Computed values

* Ca4AuGa3 (No. 25): r²SCAN volume 25.8 Å³/atom
* Sc2Co (No. 140), (321) face: r²SCAN work function 3.01 eV
* Bi2MnTe4 (No. 166): PBEsol+DMFT at 600 K, paramagnetic largest instantaneous local moment along one axis by DMFT 4.79 μB, paramagnet's largest lasting local moment along one axis by DMFT 4.77 μB, gap of the paramagnet by DMFT 1.02 eV; vs experiment: band gap = 0.17 eV (single crystal, 30 K, infrared interband onset)
* BaDy2NiO5 (No. 62): r2SCAN+U (remark: 4f moments left out) largest atomic moment 1.61 μB, magnetisation 0.00 T, lead of parallel spins over the best other order -2 meV per magnetic atom
* ScAuGe (P63mc): r²SCAN formation energy -0.79 eV/atom
* zinc-blende BP (F-43m): r2SCAN+rVV10 bulk modulus 171 GPa; vs experiment: bulk modulus = 172 GPa
* LiNi4Sb12 (No. 204): r²SCAN formation energy -0.14 eV/atom
* CsCl-type MnZn, (110) face: r²SCAN surface energy 1.49 J/m2